Simulation summary

Task: estimate the MACE-MPA-0 (machine-learned potential) result for Au₂Cu₂InSb (I4mm, No. 107) (remark: without LO-TO splitting).
Answer: highest-frequency Γ mode without LO–TO splitting 157 cm-1

Q: What does PET-OMAD-S (machine-learned potential) give for In₇AlN₈ (Pm, No. 6) (remark: without LO-TO splitting)?
A: The highest-frequency Γ mode without LO–TO splitting is 661 cm-1.

Task: estimate the DFT-PBE result for CsRb (P4/mmm, No. 123) ((001) in-plane biaxial strain of -1.2%) (remark: without LO-TO splitting).
Answer: highest-frequency Γ mode without LO–TO splitting 44 cm-1

Q: What does PET-MAD-S 1.6 (machine-learned potential) give for Hf₂VCN₂ (Immm, No. 71) (remark: without LO-TO splitting)?
A: The highest-frequency Γ mode without LO–TO splitting is 686 cm-1.

Q: What does DFT-PBE give for L12 Pt3Sn (Pm-3m) (at 5 GPa) (remark: without LO-TO splitting)?
A: The highest-frequency Γ mode without LO–TO splitting is 175 cm-1.

Task: estimate the DFT-PBE result for CdIn₄As₄Te (R3m, No. 160) (remark: without LO-TO splitting).
Answer: highest-frequency Γ mode without LO–TO splitting 208 cm-1

Q: What does DFT-PBEsol give for KLaTi₂O₆ (P4/mmm, No. 123) (initial symmetry: Cm (No. 8)) (remark: without LO-TO splitting)?
A: The highest-frequency Γ mode without LO–TO splitting is 737 cm-1.

Q: What does DFT-PBE give for NbW₂ (I4/mmm, No. 139) ((001) in-plane biaxial strain of +1.6%) (remark: without LO-TO splitting)?
A: The highest-frequency Γ mode without LO–TO splitting is 245 cm-1.

Q: What does DFT-PBEsol give for α-Zr (P63/mmc) (remark: without LO-TO splitting)?
A: The highest-frequency Γ mode without LO–TO splitting is 160 cm-1.

Q: What does PET-OMat-S (machine-learned potential) give for Ta₇NbC₈ (C2/m, No. 12) (remark: without LO-TO splitting)?
A: The highest-frequency Γ mode without LO–TO splitting is 652 cm-1.

Q: What does PBE+D3(BJ) give for γ-indium(II) selenide (R3m, No. 160) (-3% strain along the [0001] axis, no transverse cell relaxation) (remark: without LO-TO splitting)?
A: The highest-frequency Γ mode without LO–TO splitting is 225 cm-1.
In experiments on unstrained InSe (gamma (layered), R3m), the highest zone-centre phonon is 227 cm⁻¹ (Raman).

Task: estimate the SevenNet-0 (machine-learned potential) result for SnWO₅ (I4mm, No. 107) (remark: without LO-TO splitting).
Answer: highest-frequency Γ mode without LO–TO splitting 988 cm-1

Q: What does MACE-MPA-0 (machine-learned potential) give for α-GeTe (R3m) (at 6 GPa) (remark: doubtful; without LO-TO splitting)?
A: The highest-frequency Γ mode without LO–TO splitting is 78 cm-1.
Experiment gives GeTe (R3m) at ambient pressure a highest zone-centre phonon of 123 cm⁻¹ (Raman).

Task: estimate the PBE+D3(BJ) result for S (P3221) (remark: without LO-TO splitting).
Answer: highest-frequency Γ mode without LO–TO splitting 464 cm-1
In experiments on S (Fddd), the highest zone-centre phonon is 477 cm⁻¹ (the highest of the modes with A_g symmetry, below 20 K, by vibrational spectroscopy).

Task: estimate the SevenNet-l3i5 (machine-learned potential) result for SrZn₂CO (P3m1, No. 156) (remark: without LO-TO splitting).
Answer: highest-frequency Γ mode without LO–TO splitting 574 cm-1

Task: estimate the SevenNet-l3i5 (machine-learned potential) result for RbKZn₂F₆ (P4/mmm, No. 123) (remark: without LO-TO splitting).
Answer: highest-frequency Γ mode without LO–TO splitting 407 cm-1

Task: estimate the DFT-PBEsol result for Li₂TaNbO₆ (P4/mmm, No. 123) (remark: without LO-TO splitting).
Answer: highest-frequency Γ mode without LO–TO splitting 910 cm-1

Q: What does DFT (r2SCAN) give for cubic Laves phase CaIr₂ (remark: without LO-TO splitting)?
A: The highest-frequency Γ mode without LO–TO splitting is 238 cm-1.

Task: estimate the PET-OMat-S (machine-learned potential) result for MnFePd₃Ni₃ (Amm2, No. 38) (remark: without LO-TO splitting).
Answer: highest-frequency Γ mode without LO–TO splitting 249 cm-1

Q: What does CHGNet 0.3.0 (machine-learned potential) give for a 2D form of WSeTe (-1% in-plane biaxial strain) (remark: without LO-TO splitting)?
A: The highest-frequency Γ mode without LO–TO splitting is 230 cm-1.

Q: What does DFT-PBE give for zinc silicon nitride (R3m, No. 160) (remark: without LO-TO splitting)?
A: The highest-frequency Γ mode without LO–TO splitting is 985 cm-1.

Task: estimate the DFT (r2SCAN) result for TiC₂O₆ (C222, No. 21) (remark: without LO-TO splitting).
Answer: highest-frequency Γ mode without LO–TO splitting 1247 cm-1

Q: What does MACE-MPA-0 (machine-learned potential) give for Ag2GaAlS4 (I-4) (remark: without LO-TO splitting)?
A: The highest-frequency Γ mode without LO–TO splitting is 407 cm-1.

Q: What does MACE-MPA-0 (machine-learned potential) give for MgCu₇O₈ (Pm, No. 6) (remark: without LO-TO splitting)?
A: The highest-frequency Γ mode without LO–TO splitting is 534 cm-1.

Task: estimate the DFT-PBE result for CsCu₂Br₃ (Cmcm, No. 63) (remark: without LO-TO splitting).
Answer: highest-frequency Γ mode without LO–TO splitting 200 cm-1

Task: estimate the PET-MAD-S 1.6 (machine-learned potential) result for As₃Se₂S (P-3m1, No. 164) (remark: without LO-TO splitting).
Answer: highest-frequency Γ mode without LO–TO splitting 199 cm-1

Q: What does SevenNet-l3i5 (machine-learned potential) give for Al2Ta (P6/mmm) (remark: without LO-TO splitting)?
A: The highest-frequency Γ mode without LO–TO splitting is 402 cm-1.

Task: estimate the DFT-PBEsol result for L12 Pd₃Au (under biaxial strain of +2% in the (110) plane, other dimensions fixed) (remark: without LO-TO splitting).
Answer: highest-frequency Γ mode without LO–TO splitting 191 cm-1

Q: What does SevenNet-0 (machine-learned potential) give for RuSi2 (Fm-3m) (remark: without LO-TO splitting)?
A: The highest-frequency Γ mode without LO–TO splitting is 255 cm-1.

Task: estimate the PET-MAD-S 1.6 (machine-learned potential) result for GaAlN2 (R3m) (+3% biaxial strain in the (0001) plane, other dimensions held) (remark: without LO-TO splitting).
Answer: highest-frequency Γ mode without LO–TO splitting 694 cm-1

Task: estimate the PBE+D3 result for rock-salt AgCl (Fm-3m) (remark: without LO-TO splitting).
Answer: highest-frequency Γ mode without LO–TO splitting 105 cm-1
When it is measured, the highest zone-centre phonon is 105 cm⁻¹ (290 K, far-infrared reflection).

Task: estimate the DFT-PBEsol result for wurtzite aluminum monophosphide (P6₃mc, No. 186) (uniaxially strained by +2% along [11-20]) (remark: without LO-TO splitting).
Answer: highest-frequency Γ mode without LO–TO splitting 428 cm-1